First-principles data

At the GGA-PBEsol level, Sc3LaN [Pm-3m] shows a DOS within ~0.2 eV of E_F of 1.165 states/eV per atom. At the PBE0 level, NaBiF2Br2 [P4mm] (on the lattice of NaBiF2Cl2) shows a calculated band gap E_g of 3.43 eV. At the PBE+D3(BJ) level, platinum diphosphide [P-3m1] shows a mean atomic volume of 14.5 Å3/atom. Experiment gives PtP2 (Pa-3) a volume of 15.40 Å³/atom (diffraction). At the HSE level, tetragonal GeS2 [I-42d] shows a calculated band gap E_g of 3.25 eV. As measured, GeS2 (phase not stated) has a band gap of 3.4 eV. According to GGA-PBEsol, hafnium nitride [P63/mmc] (remark: doubtful) has an average electron speed at the Fermi level of 5.093 10⁵ m/s. At the GGA-PBEsol level, Li2TaNbO6 [R-3] ((0001)-plane biaxial strain: -1%) shows a calculated band gap E_g of 2.85 eV. According to rVV10, CdI2-type magnesium iodide [P-3m1] ((0001)-plane biaxial strain: -1.6%) has a strain energy of 3.289 meV/atom and a mean in-plane normal stress in the tension-positive convention of -0.981 GPa. According to r²SCAN, Sr2CuNi2O5 [Cmmm] has a net magnetic moment μ of 0.00 μB/atom. According to DFT-LDA, IrAuRuAl [Pmmm] (under 9 GPa pressure) has a DOS within ~0.2 eV of E_F of 0.762 states/eV per atom and an average electron speed at the Fermi level of 4.167 10⁵ m/s. According to EAM (force field), TaW [Cmmm] (-4.5% uniaxial strain along [010]) (remark: without LO-TO splitting) has a maximum zone-center phonon frequency (no LO-TO splitting) of 192 1/cm. According to GGA-PBE, EuNaInHg [P4/nmm] has a net magnetic moment μ of 1.78 μB/atom. According to r²SCAN, TaVS5 [Pm] has a DOS within ~0.2 eV of E_F of 0.382 states/eV per atom. At the ADP (force field) level, Zr [Fm-3m] shows a longitudinal acoustic velocity (polycrystalline average) of 4.947 km s⁻¹, an aggregate shear-wave velocity V_S of 1.977 km s⁻¹ and a θ_D from elastic constants of 233.2 K. As measured, Zr (P63/mmc) has a longitudinal speed of sound of 4.65 km/s (polycrystal, 293 K) and a transverse speed of sound of 2.25 km/s (polycrystal, 293 K). As measured, Zr (phase not stated) has a Debye temperature of 291 K (calorimetric, from low-temperature heat capacity). According to MACE-MPA-0 (machine-learned potential), sodium bismuth sulfide [Fdd2] has a formation energy from the elements of -0.74 eV atom⁻¹. At the DFT-LDA level, Sn2CGe [Pmm2] (under 3 GPa pressure) shows a DOS within ~0.2 eV of E_F of 0.276 states/eV per atom and an average electron speed at the Fermi level of 8.214 10⁵ m/s. At the SevenNet-0 (machine-learned potential) level, PtNi3Ge2Si2 [Pm] (uniaxial strain ε = -0.5% along [010]) shows a mean atomic volume of 13.7 Å3/atom. According to r²SCAN, TaNb3As2P2 [Pmm2] (-3.6% biaxial strain in the (001) plane) has a mean atomic volume of 16.1 Å3/atom. According to PET-OMat-S (machine-learned potential), Sn6S3Se2Te [P2/m] has an isotropic shear modulus μ (Hill approximation) of 22.07 GPa and an aggregate Young's modulus Y (VRH) of 57.53 GPa. According to GGA-PBE, Zr2CN [P4/mmm] has a DOS within ~0.4 eV of E_F of 0.256 states/eV per atom. At the r2SCAN+D3(BJ) level, SrZrO2Te [P4/mmm] shows a mean atomic volume of 21.1 Å3/atom. At the r²SCAN level, pentaniobium trisilicide [P63/mcm] ((11-20)-plane biaxial strain: -3%) shows a strain energy of 34.53 meV/atom and a mean in-plane normal stress in the tension-positive convention of -11.29 GPa. At the GGA-PBE level, silver [C2/m] ((001)-plane biaxial strain: -1.2%) shows a cell length a of 4.063 Å, a lattice parameter b of 4.119 Å, a cell length c of 2.914 Å, a density ρ of 10.16 g/cm3, an average distance from each atom to its closest neighbor of 2.893 Å and a shortest Ag–neighbor distance in the first coordination shell of 2.893 Å. Experiment gives unstrained Ag (Fm-3m) a density of 10.5 g/cm³ (pure). At the GGA-PBE level, GaAlN2 [P3m1] ((0001)-plane biaxial strain: -2.4%) shows a strain energy of 18.37 meV/atom and a mean in-plane normal stress in the tension-positive convention of -11.26 GPa. At the SevenNet-l3i5 (machine-learned potential) level, Pd5CuSn6 [P-3m1] shows a mean atomic volume of 20.5 Å3/atom.